Simulation summary

AgPd2AuO4 (P2/m), neutral Pd monovacancy (4-fold site), 24-atom host supercell
functional: HSE06
theoretical largest energy gap near the Fermi level: 0.613 eV
theoretical highest occupied to lowest unoccupied eigenvalue gap: 0.000 eV

Sr2SnO4 (P42/ncm)
functional: LDA
theoretical largest energy gap near the Fermi level: 2.943 eV
theoretical highest occupied to lowest unoccupied eigenvalue gap: 2.943 eV
expt.: Sr2SnO4 (Cmce): optical gap = 4.6 eV (roughly, at an unstated temperature, by optical absorption)

Sn3GeO8 (Cm), neutral Sn vacancy (site 1 of 3), 36-atom cell
functional: r2SCANh
theoretical largest energy gap near the Fermi level: 1.152 eV
theoretical highest occupied to lowest unoccupied eigenvalue gap: 0.482 eV
total spin moment ms of the cell: 4 Bohr magnetons
highest spin magnetic moment among all atomic sites: 0.883 Bohr magnetons

YSc3Al2N6 (C2/m), neutral N monovacancy (next to 1 Al, 3 Sc and 2 Y), 36-atom host supercell
functional: r²SCAN
theoretical largest energy gap near the Fermi level: 0.555 eV
theoretical highest occupied to lowest unoccupied eigenvalue gap: 0.000 eV

Sn4GeTe5 (C2/m), neutral Sn-on-Te antisite defect (site 3 of 3), 30-atom host supercell
functional: HSE06
theoretical largest energy gap near the Fermi level: 0.296 eV
theoretical highest occupied to lowest unoccupied eigenvalue gap: 0.000 eV

W2Mo3S5Se5 (Cm)
functional: LDA (VWN)
theoretical largest energy gap near the Fermi level: 0.856 eV
theoretical highest occupied to lowest unoccupied eigenvalue gap: 0.856 eV

NaC4N3 (P-1), O substituting for N (site 1 of 3), 1 in 18
functional: HSE06
theoretical largest energy gap near the Fermi level: 3.451 eV
theoretical highest occupied to lowest unoccupied eigenvalue gap: 3.451 eV
total spin moment ms of the cell: 1 Bohr magnetons
highest spin magnetic moment among all atomic sites: 0.195 Bohr magnetons

Sr4Sn4O11 (Pm)
functional: PBEsol
theoretical largest energy gap near the Fermi level: 0.706 eV
theoretical highest occupied to lowest unoccupied eigenvalue gap: 0.000 eV

TiGe3O8 (P2/m), neutral O monovacancy (site 1 of 4), 48-atom host supercell
functional: r2SCANh
theoretical largest energy gap near the Fermi level: 1.847 eV
theoretical highest occupied to lowest unoccupied eigenvalue gap: 1.847 eV

Be3Zn3SeTe5 (P3m1)
functional: GW (G0W0@r2SCAN)
theoretical largest energy gap near the Fermi level: 2.225 eV
theoretical highest occupied to lowest unoccupied eigenvalue gap: 2.225 eV

Al8NP7 (P-4m2), neutral Al monovacancy (next to 4 P), 64-atom host supercell
functional: HSE06
theoretical largest energy gap near the Fermi level: 0.912 eV
theoretical highest occupied to lowest unoccupied eigenvalue gap: 0.000 eV

Cd5S4Te (I-4m2)
functional: optB86b-vdW
theoretical largest energy gap near the Fermi level: 0.405 eV
theoretical highest occupied to lowest unoccupied eigenvalue gap: 0.405 eV
expt.: CdS0.8Te0.2 (alloy): optical gap = 2.0 eV (film, direct allowed transition, Tauc plot)

K2HgSnSe4 (I-42m)
functional: HSE06
theoretical largest energy gap near the Fermi level: 2.427 eV
theoretical highest occupied to lowest unoccupied eigenvalue gap: 2.427 eV
expt.: K2HgSnSe4 (tetragonal): band gap = 2.01 eV

Mg2AgF5 (Cmcm), neutral F monovacancy (site 3 of 3), 48-atom host supercell
functional: GW (G0W0@r2SCAN)
remark: doubtful
theoretical largest energy gap near the Fermi level: 2.219 eV

B-Ta2O5 (C2/c), Ta-site Mn, 1-in-8 replacement
functional: PBEsol+U
theoretical largest energy gap near the Fermi level: 1.379 eV
theoretical highest occupied to lowest unoccupied eigenvalue gap: 0.108 eV
expt.: undoped Ta2O5 (phase not stated): band gap = 3.85 eV (crystalline)

Mg4SnSiO8 (P3m1), neutral Mg vacancy (site 2 of 2), 42-atom cell
functional: HSE06
theoretical largest energy gap near the Fermi level: 3.025 eV
theoretical highest occupied to lowest unoccupied eigenvalue gap: 0.636 eV
total spin moment ms of the cell: 2 Bohr magnetons
highest spin magnetic moment among all atomic sites: 0.557 Bohr magnetons